Simulation summary

1. Sr₂AlTaO₆ in I4/m, tetragonal, constrained to the Sr₂AlBiO₆ lattice: HLE16 computed band gap 3.5 eV
2. Mg₂AsN₃ in Cmc2₁, orthorhombic: PBEsol hole mass (harmonic mean over directions) 1.288 m_e, shear modulus (Hill average) 70.47 GPa, Young's modulus (Hill average) 180.1 GPa, Poisson's ratio (Hill average) 0.278, longitudinal speed of sound in a polycrystal 7.754 km/s, transverse speed of sound in a polycrystal 4.301 km/s
3. FeCo2Ga in Fm-3m, -0.75% uniaxial strain along [111]: r2SCAN volume 11 Å³ per atom [observed: unstrained FeCo2Ga (Fm-3m): volume 11.80 Å³/atom (diffraction)]
4. Ga2Al5As2Sb5 in R3m, +2.4% uniaxial strain along [0001]: LDA volume 27 Å³ per atom
5. LaBiO₂Se in P2₁/m, monoclinic: r2SCAN energy of formation -2.2 eV per atom
6. CaZrTeO6 in P312: r2SCAN energy of formation -2.5 eV per atom
7. CdHg2SSe2 in Cmc21: PBEsol bulk modulus 54 GPa
8. RhPt₂Cu in Pmmm, orthorhombic: SevenNet-0 (machine-learned potential) energy of formation -0.1 eV per atom
9. HfNiCuIn in F-43m, -1% biaxial strain in the (001) plane: PBEsol volume 15 Å³ per atom
10. CdMg3S2Te2 in Pm, +0.75% biaxial strain in the (001) plane: HISS computed band gap 2.2 eV
11. LuAlTa₂O₈ in Cmmm, orthorhombic, constrained to the ScAlTa₂O₈ lattice: HSE06 computed band gap 4.0 eV
12. chalcopyrite CdSnP2 in I-42d, +4.5% shear strain between [001] and [100]: HSE06 computed band gap 1.0 eV [observed: unstrained CdSnP2 (chalcopyrite, I-42d): band gap 1.17 eV (298 K, direct)]
13. PbSn4S5 in R-3m: LDA (remark: without LO-TO splitting) top optical phonon 232 cm⁻¹
14. Al₂Ga₂AsSb₃ in Pmm2, orthorhombic: PBEsol (remark: doubtful: the gap is so narrow that the bands may be inverted) hole mass (harmonic mean over directions) 0.094 m_e
15. In₃S₂ in C2/m, monoclinic: PBEsol volume 24 Å³ per atom
16. La2CrCoO6 in R-3: HSE06 mean electron mass 1.53 electron masses